Crystal, Symmetry, System, Theory, Theoretical smallest valence-to-conduction band gap at the same k-point [eV], experiment
Cd2HgS3, P3m1, -, PBEsol0, 1.881, -
Pb₃HfZrTiO₉, "P3m1, no. 156", -, DFT-r2SCAN, 3.263, -
ordered Hf₀.₅Zr₀.₅O₂, "P-4m2, no. 115", +1.5% isotropic strain within the (001) plane, HSE06@PBE, 6.099, -
ordered Si₀.₃₇₅Ge₀.₆₂₅, "Pm, no. 6", "(010)-plane biaxial strain: +2%, cell clamped out of plane", DFT-r2SCAN, 0.526, -
GeSi₂O₆, "C222, no. 21", "(001)-plane biaxial strain: -1.5%, cell clamped out of plane", HSE06@PBE, 6.581, -
Hf₂TiS₃Se₃, -, ultrathin sheet, DFT-PBEsol, 0.664, -
SnPtS₄, "P3m1, no. 156", -, PBE0, 2.971, -
ordered Cd₀.₂₅Zn₀.₇₅O, "P3m1, no. 156", +1.5% isotropic strain within the (0001) plane, DFT-PBE, 0.210, "Cd0.25Zn0.75O (alloy, P63mc): band gap = 2.46 eV (film, near-band-edge luminescence)"